According to r2SCAN+U, Fe17O18 (P-1) has an atomic volume of 10 Å³ per atom.
At the r2SCAN level, SrLu2Te4 (Pnma, no. 62) shows an atomic volume of 33 Å³ per atom.
According to r2SCAN, BaBS3 (P2_1/c, no. 14) has an atomic volume of 28 Å³ per atom.
According to r2SCAN, perovskite GdVO3 has an atomic volume of 11 Å³ per atom.
According to r2SCAN, Hf2CoIn (Fm-3m, no. 225) has an atomic volume of 19 Å³ per atom.
At the r2SCAN level, Sc2TiN3 (I4/mmm, no. 139) shows an atomic volume of 11 Å³ per atom.
At the r2SCAN+rVV10 level, CrF3 (R-3c, no. 167) shows an atomic volume of 11 Å³ per atom.
According to r2SCAN+U, Cu2FeO4 (Imma, no. 74) has an atomic volume of 10 Å³ per atom.
At the r2SCAN+U level, CaV3O6 (C2, no. 5) shows an atomic volume of 11 Å³ per atom.
Experiment gives Na2NiO2 (Cmc21) a volume of 11.84 Å³/atom (diffraction). According to r2SCAN+U, Na2NiO2 (Cmc2_1, no. 36) has an atomic volume of 12 Å³ per atom.
At the r2SCAN+U level, La7Mo7O30 (R-3, no. 148) shows an atomic volume of 13 Å³ per atom.
In the lab, CaTe3O8 (C2/c) shows a volume of 13.37 Å³/atom (diffraction). According to r2SCAN, carlfriesite (CaTe3O8) has an atomic volume of 13 Å³ per atom.
According to r2SCAN+rVV10, MgAl2SiN4 (I-42m, no. 121) has an atomic volume of 10 Å³ per atom.
According to r2SCAN, La12Ni5Bi (Immm, no. 71) has an atomic volume of 29 Å³ per atom.
According to r2SCAN, Ca2TiO4 (I4/mmm, no. 139) has an atomic volume of 13 Å³ per atom.
According to r2SCAN, Ba3Sr4O7 (Immm, no. 71) has an atomic volume of 19 Å³ per atom.
At the r2SCAN level, Pr2Co3RuSi4 (P-4m2, no. 115) shows an atomic volume of 16 Å³ per atom.
In experiments on Pd3Pb2Te2 (Pmmn), the volume is 23.04 Å³/atom (diffraction). According to r2SCAN+rVV10, pašavaite (Pd3Pb2Te2) has an atomic volume of 24 Å³ per atom.
Experiment gives Li2CaGeO4 (I-42m) a volume of 10.89 Å³/atom (diffraction). According to r2SCAN, Li2CaGeO4 (I-42m, no. 121) has an atomic volume of 11 Å³ per atom.
At the r2SCAN+rVV10 level, PrFe2B2 (I4/mmm) shows an atomic volume of 13 Å³ per atom.
According to r2SCAN, LiAsTeO6 (P312, no. 149) has an atomic volume of 11 Å³ per atom.
At the r2SCAN level, Ca2Cu3Si5 (Ibam, no. 72) shows an atomic volume of 16 Å³ per atom.
According to r2SCAN, CaSbF5 (Pbcm, no. 57) has an atomic volume of 14 Å³ per atom.
According to r2SCAN, ScMnRh2 (P4/mmm, no. 123) has an atomic volume of 15 Å³ per atom.